* NiCo3Fe6 (space group #38): DFT (PBEsol) V/N 10.9 Å³/atom
* TlCdCsF4 (space group #107): DFT (PBEsol) minimum optical phonon frequency ω_min at the Γ point (imaginary modes negative) -60.09 cm-1, orientationally averaged electronic relative permittivity ε_r,∞ 2.934, orientationally averaged refractive index in the long-wavelength limit 1.713, birefringence Δn (n_e − n_o) 0.012
* AlIrRuHf (space group #216), +2% uniaxial strain along [111], other dimensions held: vdW-DF2 minimum optical phonon frequency ω_min at the Γ point (imaginary modes negative) 141.4 cm-1
* TaNbCSn (space group #164): PET-MAD-S 1.6 (machine-learned potential) minimum optical phonon frequency ω_min at the Γ point (imaginary modes negative) 52.82 cm-1
* NaScGeBr3Cl3 (space group P1): LAK hole effective mass (harmonic mean over directions) 1.304 m₀
* LiGaSe2 (space group I-42d): PET-MAD-S 1.6 (machine-learned potential) Hill shear modulus 18.39 GPa, Hill-averaged Young's modulus 47.43 GPa, elastic stiffness coefficient c11 52.49 GPa, elastic stiffness coefficient c12 25.19 GPa, elastic stiffness coefficient c13 32.30 GPa, elastic stiffness coefficient c33 55.12 GPa
* GaCu3Ca2 (space group #8): DFT (r2SCAN) density 5.002 g/cm^3, mean NN distance 2.673 Å, lattice constant a 9.987 Å, b lattice parameter 4.385 Å, c-axis length 7.121 Å, β (conventional cell) 133.5 degrees
* ScPd2Cu (space group I4/mmm): rev-vdW-DF2 V/N 15.2 Å³/atom
* VTiN (space group #123), on the lattice of TiTaN: DFT (r2SCAN) mean NN distance 2.117 Å, mean V-site bond distance (CN = 2) 2.202 Å
* InPdRuLi (space group #216): hybrid DFT (HSE06) (remark: without LO-TO splitting) ω_max(Γ) 375 cm-1
* C6Br4O6Ru2 (space group #12): PET-OMat-S+D3(BJ) (machine-learned potential) minimum optical phonon frequency ω_min at the Γ point (imaginary modes negative) 40.17 cm-1
* β-TeO3, +3% uniaxial strain along [0001]: DFT (PBEsol) calculated bandgap energy 1.16 eV; vs expt.: unstrained TeO3 (VF3-type rhombohedral (phase I, beta-TeO3), R-3c): band gap 3.25 eV (powder)
* Ti2C (space group #58), on the lattice of Sc2C: hybrid DFT (HSE06) calculated bandgap energy 0.00 eV
* Pt2TiCaGe (space group #119): PET-OMat-S (machine-learned potential) bulk elastic modulus 108 GPa
* ordered GaP0.75As0.25 (space group #38): DFT (PBEsol) E_f -0.38 eV per atom
* SnGaLi (space group #69): BLYP (remark: doubtful: it includes the strain energy of another functional's geometry) E_f -0.11 eV per atom
* LaYGeMoO8 (space group I-4): MACE-MPA-0 (machine-learned potential) V/N 13.1 Å³/atom
* Al3Ir3Zr2HfMg3 (space group #44): DFT (PBEsol) (remark: doubtful) electron band mass 1.23 m₀
* CuIr2Ta (space group #139): PET-MAD-S 1.6 (machine-learned potential) minimum optical phonon frequency ω_min at the Γ point (imaginary modes negative) 129.3 cm-1
* Pb3Sn3Si2 (space group #156): DFT (LDA) minimum optical phonon frequency ω_min at the Γ point (imaginary modes negative) 22.53 cm-1
* CuAgZr4 (space group #65): MACE-MPA-0 (machine-learned potential) V/N 20.5 Å³/atom
* ordered Mg0.75Zn0.25O (space group #187): DFT (r2SCAN) V/N 11.0 Å³/atom
* W3MoS8 (space group P-6m2): LDA (VWN) calculated bandgap energy 0.89 eV; vs expt.: Mo0.25W0.75S2 (alloy, P63/mmc): band gap 2.27 eV (1 layer, 300 K, scanning tunnelling spectroscopy)
* CaInO2Br (space group C2/m): DFT (PBEsol) E_f -2.10 eV per atom
* Heusler Co2MnGa (space group Fm-3m), -1% biaxial strain in the (111) plane: hybrid DFT (HSE06) calculated bandgap energy 0.00 eV; vs expt.: unstrained Co2MnGa (Fm-3m): band gap 0 eV (a metal, no gap)
* SnZnCdSe4 (space group #82): DFT (LDA) (remark: doubtful: it includes the strain energy of another functional's geometry) E_f -0.44 eV per atom
* Sc3CdN (space group #221): AM05 minimum optical phonon frequency ω_min at the Γ point (imaginary modes negative) 140.8 cm-1
* Cs3Ta2BiO9 (space group P-3m1): SCAN+rVV10 calculated smallest valence-to-conduction band gap at the same k-point 0.700 eV
* GaSr3O (space group #221): PET-OMAD-S (machine-learned potential) bulk elastic modulus 41 GPa
* PbLa2SrO6 (space group #148): DFT (LDA) electron band mass 0.58 m₀
* CaSrNCl (space group #187): PET-MAD-S 1.6 (machine-learned potential) minimum optical phonon frequency ω_min at the Γ point (imaginary modes negative) 51.65 cm-1
* TaTi2Si3 (space group #10): DFT (PBEsol) E_f -0.47 eV per atom